DFT results

At the DFT (PBEsol) level, Sc<sub>2</sub>ZnSi (scandium zinc silicide) in P4/mmm (pressure: 3 GPa) shows a volume of 17.0 Å³/atom.
At the DFT (PBE) level, Tl<sub>2</sub>MnCoBr<sub>6</sub> (thallium manganese cobalt bromide) in P-3m1 shows a volume of 30.5 Å³/atom.
According to SevenNet-l3i5 (machine-learned potential), ordered Mg<sub>0.2</sub>Zn<sub>0.8</sub>Te in R3m has a volume of 30.5 Å³/atom.
According to DFT (LDA), SnSi<sub>2</sub>O<sub>6</sub> in C2 (pressure: 4 GPa) has a volume of 12.1 Å³/atom.
According to DFT (PBEsol), CoNi<sub>2</sub>Si<sub>6</sub> (cobalt nickel silicide) in Immm has a volume of 12.7 Å³/atom.
At the MACE-MPA-0 (machine-learned potential) level, ordered RuGe<sub>0.5</sub>Si<sub>0.5</sub> in P4/mmm shows a volume of 13.2 Å³/atom.
According to DFT (PBE), the Ag-Cu-Al compound AgCuAl<sub>2</sub> in Fm-3m has a volume of 15.2 Å³/atom.
According to DFT (PBE), the Ni-Ag-Cu-In compound Ni<sub>2</sub>AgCuIn<sub>2</sub> in Amm2 has a volume of 18.2 Å³/atom.
At the DFT (PBEsol) level, ordered Al<sub>0.75</sub>Ga<sub>0.25</sub>P in Cm shows a volume of 20.4 Å³/atom.
At the DFT (PBEsol) level, ordered CdS<sub>0.5</sub>Se<sub>0.5</sub> in P3m1 (+1.5% uniaxial strain parallel to [0001]) shows a volume of 26.4 Å³/atom.
At the revTPSS level, InGaAlN3 in Imm2 shows a volume of 10.3 Å³/atom.
According to DFT (PBEsol), 4H-SiC in P6<sub>3</sub>mc (input structure in space group P63mc) has a volume of 10.4 Å³/atom. In experiments on SiC (R3m), the volume is 10.35 Å³/atom (diffraction).
According to DFT (PBEsol), Ge<sub>2</sub>SnTiO<sub>6</sub> in Fm-3m (pressure: 3 GPa) has a volume of 11.9 Å³/atom.
According to DFT (LDA), In<sub>4</sub>Ga<sub>2</sub>P<sub>3</sub>As<sub>3</sub> in Cm (biaxial ε<sub>∥</sub> = -1.5%, (001) plane) has a volume of 23.8 Å³/atom.
At the MACE-MPA-0 (machine-learned potential) level, FeNiO<sub>2</sub> (iron nickel oxide) in C2/m (remark: doubtful: it relaxed to a cell whose proportions differ from the given one's by over 8%) shows a volume of 10.2 Å³/atom.
At the r²SCAN+rVV10 level, HfTe<sub>2</sub> (hafnium telluride) in P-3m1 shows a volume of 30.9 Å³/atom.
At the DFT (PBE) level, Sb<sub>2</sub>TiFeO<sub>6</sub> in Pmm2 (remark: not the ground state) shows a volume of 13.8 Å³/atom.
At the MACE-MPA-0+D3(BJ) (machine-learned potential) level, ordered Ga<sub>0.875</sub>Al<sub>0.125</sub>N in Cm shows a volume of 11.3 Å³/atom.
At the MACE-MPA-0 (machine-learned potential) level, Hf<sub>5</sub>CN<sub>4</sub> in R-3m (biaxial ε<sub>∥</sub> = +3%, (0001) plane) shows a volume of 12.2 Å³/atom.
At the DFT (PBE) level, CsCl-type RbI in Pm-3m shows a volume of 45.2 Å³/atom. When RbI (Fm-3m) is measured, the volume is 49.47 Å³/atom (diffraction).
At the DFT (PBE) level, ordered PbZr<sub>0.5</sub>Ti<sub>0.5</sub>O<sub>3</sub> in Fm-3m shows a volume of 13.5 Å³/atom.
According to DFT (PBEsol), Ga<sub>6</sub>PAs<sub>5</sub> in P3m1 (biaxial ε<sub>∥</sub> = +1.2%, (10-10) plane) has a volume of 22.6 Å³/atom.
At the DFT (PBE) level, MnO<sub>2</sub> (manganese oxide) in Fm-3m shows a volume of 9.1 Å³/atom. Experiment gives MnO2 (P42/mnm) a volume of 9.21 Å³/atom (diffraction).
According to DFT (LDA), anti-Ruddlesden-Popper Ca<sub>4</sub>Sb<sub>2</sub>O in I4/mmm has a volume of 24.1 Å³/atom. As measured, it has a volume of 25.53 Å³/atom (diffraction).
At the PET-OMat-S+D3(BJ) (machine-learned potential) level, ordered In<sub>0.5</sub>Ga<sub>0.5</sub>Se in R3m shows a volume of 26.8 Å³/atom.
At the DFT (r2SCAN) level, HfTaPd<sub>2</sub>Si<sub>4</sub> (hafnium tantalum palladium silicide) in Pm (biaxial ε<sub>∥</sub> = -1%, (100) plane) shows a volume of 15.7 Å³/atom.
According to rev-vdW-DF2, PdSe2 in Pa-3 has a volume of 20.1 Å³/atom. Measurements on PdSe2 (Pbca) find a volume of 21.20 Å³/atom (diffraction).
At the DFT (PBEsol) level, In2AlAs3 in I-4m2 shows a volume of 26.3 Å³/atom.
At the PET-OMAD-S (machine-learned potential) level, NbZrTi<sub>2</sub>Si<sub>4</sub> (niobium zirconium titanium silicide) in Pmmm (+1.6% uniaxial strain parallel to [001]) shows a volume of 15.5 Å³/atom.
At the DFT (PBE) level, the Ta-W compound TaW<sub>6</sub> in I4/mmm (biaxial ε<sub>∥</sub> = -1.5%, (001) plane) shows a volume of 16.1 Å³/atom.
At the DFT (PBE) level, ordered Cd<sub>0.5</sub>Hg<sub>0.5</sub>S in C2 shows a volume of 23.9 Å³/atom.
According to DFT (PBE), ordered Zr<sub>0.25</sub>Ti<sub>0.75</sub>GeSi in C2 has a volume of 16.0 Å³/atom.